Calculated properties

compound, symmetry, system, measured, theory, remark, result
HfSTe, P3m1, -, -, PBE+D3(BJ), -, volume per atom 25.1 A^3/atom
CdC6, P6/mmm, at 4.5 GPa, -, GFN1-xTB (tight binding), -, volume per atom 13.9 A^3/atom
wurtzite cadmium selenide, -, -, "band gap = 1.74 eV (α, 298 K)", PBEsol, -, computed electronic band gap 0.41 eV
TeO2 (tellurium dioxide), P212121, -, TeO2 (P41212): formation enthalpy = -322.6 kJ/mol (298 K), SevenNet-l3i5 (machine-learned potential), -, formation energy -1.02 eV atom⁻¹
WO2 (tungsten dioxide), -, free-standing 2D crystal, -, PBEsol, -, electron band mass 0.37 m0
RhCo3, Cmmm, -, -, WC, -, DOS within ~0.2 eV of EF 1.333 states/eV per atom; mean magnitude of the group velocity on the Fermi surface 2.827 10⁵ m/s; spin polarisation in the vicinity of the Fermi level -54.88 %; largest local magnetic moment (spin contribution) 1.886 μB
benitoite-type barium zirconium silicate, -, -1.5% biaxial strain in the (0001) plane, -, PBE, -, elastic strain energy 3.484 meV atom⁻¹; ⟨σ∥⟩ (tension positive) -2.483 GPa
AgCu2In, F-43m, -, -, optB88-vdW, -, volume per atom 16.1 A^3/atom
PbTi2SnO6, P4/mmm, -, -, TPSS, -, harmonic average of the effective mass of holes over crystal directions 0.392 m0
ZrPtSi2, Pmc21, +1% uniaxial strain along [010], -, PBEsol, -, volume per atom 16.2 A^3/atom
TiTaAlC, P-3m1, -, -, PBEsol, -, formation energy -0.68 eV atom⁻¹
CoCu, P-6m2, -, -, CHGNet 0.3.0 (machine-learned potential), -, volume per atom 11.4 A^3/atom
elpasolite Rb2KScF6, Fm-3m, -, -, AM05, -, computed electronic band gap 6.69 eV
TiVGe2, Pmm2, -, -, revPBE, -, DOS within ~0.2 eV of EF 0.665 states/eV per atom; mean magnitude of the group velocity on the Fermi surface 3.939 10⁵ m/s
SbAl2P3, P3m1, -, -, PBE, -, volume per atom 24.1 A^3/atom
GeSi3, R3m, at 3 GPa, "Si0.75Ge0.25 (diamond-type random alloy, Fd-3m): highest zone-centre phonon = 502 cm⁻¹ (film, 300 K, Raman scattering)", LDA, without LO-TO splitting, highest-frequency Γ mode without LO–TO splitting 519 cm⁻¹